crystal  symmetry  theory  average volume per atom [A^3/atom]  experiment
Mg4Nb2O9  P-3c1  r2SCAN+rVV10  10.7  volume = 10.79 Å³/atom (diffraction)
Mo3Al8  C2/m  r2SCAN meta-GGA  14.9  -
LiAg₂Al  No. 225  r2SCAN meta-GGA  15.5  volume = 15.74 Å³/atom (diffraction)
Ag₂HgSiTe₃Se  No. 8  r2SCAN+rVV10  29.3  -
ordered CdSe₀.₂₅S₀.₇₅  No. 31  r2SCAN+rVV10  25.8  -
A-site-ordered perovskite strontium copper titanate  -  r2SCAN+U  10.3  -
ordered Hf₀.₅Zr₁.₅N  No. 38  r2SCAN meta-GGA  15.9  -
indium metaphosphate  No. 9  HSE06 hybrid DFT  13.6  volume = 13.12 Å³/atom (diffraction)
ordered Sc₀.₅Ga₀.₅N  No. 33  r2SCAN meta-GGA  12.8  -
Ca4Pd5PtP6  Immm  r2SCAN meta-GGA  17.8  -
TiTaNi6  P-6m2  r2SCAN meta-GGA  11.7  -
Hg3GeO4  P1  r2SCAN meta-GGA  18.3  -
sulvanite-type copper tantalum telluride  -  r2SCAN meta-GGA  26.5  -
maximum microcline (KAlSi₃O₈)  -  HSE06 hybrid DFT  14.1  -
epsilon-Fe2N-type divanadium carbide  -  r2SCAN meta-GGA  10.8  V2C (Pbcn): volume = 10.99 Å³/atom (diffraction)
CaHfPt₂  No. 123  r2SCAN meta-GGA  20.0  -
zinc silicate  No. 122  r2SCAN meta-GGA  11.3  Zn2SiO4 (R-3): volume = 12.46 Å³/atom (diffraction)
MgIn₂SnAs₄  No. 121  r2SCAN+rVV10  27.7  -
STO  No. 38  r2SCAN meta-GGA  12.0  SrTiO3 (Pm-3m): volume = 11.85 Å³/atom (diffraction)
CaSc₂S₄  No. 62  r2SCAN meta-GGA  20.8  volume = 20.63 Å³/atom (diffraction)
SrIr₆B₄  No. 191  r2SCAN meta-GGA  14.4  -
L21 Ni₂TaAl  -  GGA-PBEsol  13.0  -
SrNi₂Si₂N  No. 139  r2SCAN meta-GGA  14.4  -
MgGa₂SiN₄  No. 121  HSE06 hybrid DFT  10.9  -